DFT results

| compound | space group | case | functional | remark | bulk modulus K [GPa] | experimental value |
|---|---|---|---|---|---|---|
| In3PAsBi | Pm | - | MACE-MPA-0 (machine-learned potential) | - | 45 | - |
| ThBi2 | #129 | - | PET-OMat-S (machine-learned potential) | - | 62 | - |
| WFe2Al | I4/mmm | - | EAM (force field) | doubtful | 172 | - |
| cubic potassium niobate | - | - | MACE-MPA-0 (machine-learned potential) | - | 159 | KNbO3 (Amm2): bulk modulus = 142 GPa (high-pressure X-ray diffraction) |
| ordered Mg0.5Zn0.5Se | #166 | - | PET-MAD-S 1.6 (machine-learned potential) | - | 71 | - |
| Cs2PbSnCl6 | #83 | - | PET-OMat-S+D3(BJ) (machine-learned potential) | - | 23 | - |
| Li6HgCl8 | #225 | - | MACE-MPA-0 (machine-learned potential) | - | 33 | - |
| SnCSi2O8 | Imm2 | - | MACE-MPA-0+D3(BJ) (machine-learned potential) | - | 127 | - |
| NiPtGeSi | #31 | - | SevenNet-0 (machine-learned potential) | - | 141 | - |
| ordered GeS0.5Se0.5 | #31 | - | rVV10 | - | 29 | - |
| PbSi5N8 | #6 | - | GFN1-xTB (tight binding) | - | 145 | - |
| zinc-blende tantalum carbide | - | - | PET-OMat-S (machine-learned potential) | - | 220 | TaC (Fm-3m): bulk modulus = 344 GPa (room-temperature experiment of Brown et al. 1966) |
| antifluorite Mg2Ge | Fm-3m | - | r²SCAN | - | 56 | bulk modulus = 54.6 GPa (single crystal, from measured single-crystal elastic constants) |
| LaBi (lanthanum bismuthide) | #225 | constrained to the LaSb lattice | PBEsol | - | 64 | LaBi (rock salt (B1), Fm-3m): bulk modulus = 52 GPa (powder, high-pressure synchrotron XRD) |
| IrAl3 | Pmm2 | - | PBEsol | - | 157 | - |
| NbS2 (niobium disulfide) | #164 | - | vdW-DF-cx | - | 52 | NbS2 (3-layer polytype, R3m): bulk modulus = 57 GPa (powder X-ray diffraction in a diamond anvil cell to 14 GPa) |